Benchmark for MnP-type PdSi

Density
- calculated, r²SCAN: 7.56 g/cm³
- calculated, PBE: 7.42 g/cm³
- calculated, PBEsol: 7.68 g/cm³
- calculated, r2SCAN+rVV10: 7.63 g/cm³
- calculated, LDA: 7.821 g/cm³
- expt.: 7.69 g/cm³

Melting point
- calculated, PET-MAD, by thermodynamic integration, by a universal potential: 1085 K
- expt.: 900 °C, or 1173 K (congruent)

Volume
- calculated, LDA: 14.28 Å³/atom
- calculated, HISS: 14.47 Å³/atom
- calculated, SOGGA: 14.36 Å³/atom
- calculated, rev-vdW-DF2: 14.91 Å³/atom
- calculated, PBE: 15.05 Å³/atom
- calculated, r2SCAN+rVV10: 14.64 Å³/atom
- calculated, r2SCAN-L: 15.01 Å³/atom
- calculated, TM: 14.46 Å³/atom
- calculated, optPBE-vdW: 15.33 Å³/atom
- calculated, r²SCAN: 14.76 Å³/atom
- calculated, PBEsol: 14.54 Å³/atom
- calculated, MS0: 14.54 Å³/atom
- calculated, HSE06: 14.61 Å³/atom
- calculated, HSE12: 14.55 Å³/atom
- expt.: 14.51 Å³/atom (diffraction)
- expt.: 14.65 Å³/atom (diffraction)

Band gap
- calculated, rVV10: 0.00 eV
- calculated, r²SCAN: 0.00 eV
- calculated, r2SCAN+SOC: 0.00 eV
- calculated, rev-vdW-DF2: 0.00 eV
- calculated, PBE: 0.00 eV
- calculated, MS2: 0.00 eV
- calculated, PBEsol: 0.00 eV
- calculated, HISS: 0.00 eV
- calculated, LDA: 0.00 eV
- calculated, revPBE: 0.00 eV
- calculated, HSE06: 0.00 eV
- calculated, revTPSS: 0.00 eV
- calculated, r2SCAN+rVV10+SOC: 0.00 eV
- calculated, LAK: 0.00 eV
- expt.: 0 eV (B31, a metal, no gap)

Superconducting temperature
- calculated, r2SCAN, by Allen and Dynes formula: 0.16 K
- calculated, r²SCAN: 0.14 K
- calculated, isotropic Eliashberg theory in PBEsol: 0 K
- calculated, isotropic Eliashberg theory in r2SCAN: 0.1 K
- calculated, anisotropic Eliashberg theory in PBEsol: 0.1 K
- calculated, anisotropic Eliashberg theory in r2SCAN: 0.2 K
- calculated, r2SCAN, by McMillan's formula: 0.16 K
- expt.: 0.93 K (B31)
- expt.: 0.9 K (MnP type, oP8)